DFT results

DFT (PBEsol) gives Sn3GeTe4 in R3m (+1.2% biaxial strain in the (10-10) plane) a volume per atom of 30.4 Å3/atom.
DFT (PBE) gives rhombohedral ZrAl₂MgO₆ in R32 (at a pressure of 4.5 GPa) a volume per atom of 9.5 Å3/atom.
DFT (PBE) predicts that monoclinic NaP₂BiSe₆ in P2₁ (+0.5% (001) biaxial strain) has a volume per atom of 27.0 Å3/atom.
PET-MAD-S 1.6 (machine-learned potential) gives orthorhombic InCuAgIr in Pmmm (-2.25% (001) biaxial strain) a volume per atom of 15.2 Å3/atom.
DFT-LDA predicts that tetragonal Ge₃C in P-4m2 has a volume per atom of 16.0 Å3/atom.
MACE-MPA-0 (machine-learned potential) predicts that rhombohedral AlYO₃ in R32 (+2% (0001) biaxial strain) has a volume per atom of 12.0 Å3/atom. When unstrained AlYO3 (P63/mmc) is measured, the volume is 12.34 Å³/atom (diffraction).
DFT (PBEsol) gives monoclinic IrTiO₄ in P2₁/c a volume per atom of 10.5 Å3/atom.
PBE+D3(BJ) predicts that trigonal ZrS₂ in P-3m1 has a volume per atom of 21.7 Å3/atom.
PET-MAD-S 1.6 (machine-learned potential) predicts that monoclinic Al₂GaInAs₃Sb in P2₁ (at a pressure of 6 GPa) has a volume per atom of 23.6 Å3/atom.
PET-OMAD-S (machine-learned potential) predicts that orthorhombic W₅Ti₂ in Fmmm ([100] axis strained uniaxially by -1%) has a volume per atom of 15.6 Å3/atom.
PET-OMAD-S (machine-learned potential) gives hexagonal Al₆SiGe in P-6m2 a volume per atom of 16.1 Å3/atom.
revPBE predicts that cubic SiSn in Fm-3m has a volume per atom of 22.9 Å3/atom.
PET-OMat-S+D3(BJ) (machine-learned potential) predicts that Sc2PCl2Br in P2/m has a volume per atom of 27.1 Å3/atom.
SCC-DFTB (tight binding) gives Ag in Fm-3m (at 9 GPa) a volume per atom of 17.9 Å3/atom. Measurements on Ag (Fm-3m) at ambient pressure find a volume of 17.06 Å³/atom (diffraction).
PBE+D3(BJ) gives monoclinic Sn₃Zn₂O₈ in C2/m (at a pressure of 1.5 GPa) a volume per atom of 12.7 Å3/atom.
DFT (PBEsol) gives orthorhombic VSi₄C₅ in Imm2 a volume per atom of 10.6 Å3/atom.
MS2 gives CrB-type AlHf a volume per atom of 18.6 Å3/atom.
DFT (PBEsol) gives tetragonal AlLaMgO₄ in I4mm a volume per atom of 11.8 Å3/atom.
DFT (PBEsol) predicts that beta-GaN has a volume per atom of 11.8 Å3/atom. In experiments on GaN (P63mc), the volume is 11.52 Å³/atom (diffraction).
PBE+D3(BJ) gives orthorhombic Mo₃TaS₆Se₂ in Imm2 ([100] axis strained uniaxially by -2%) a volume per atom of 18.0 Å3/atom.
PET-OMAD-S (machine-learned potential) predicts that orthorhombic Ag₃Mg in Cmmm has a volume per atom of 17.1 Å3/atom. As measured, Ag3Mg (Pm-3m) has a volume of 17.34 Å³/atom (diffraction).
EAM (force field) predicts that tetragonal Al₄Ni₃Co in P4/mmm (-1.5% (001) biaxial strain) has a volume per atom of 13.5 Å3/atom.
AM05 gives tetragonal ZrHfO₄ in P-4m2 ([001] axis strained uniaxially by -1.5%) a volume per atom of 10.8 Å3/atom.
DFT (PBE) gives Sc6AlInN8 in P2/m (+0.5% uniaxial strain along [010]) a volume per atom of 11.4 Å3/atom.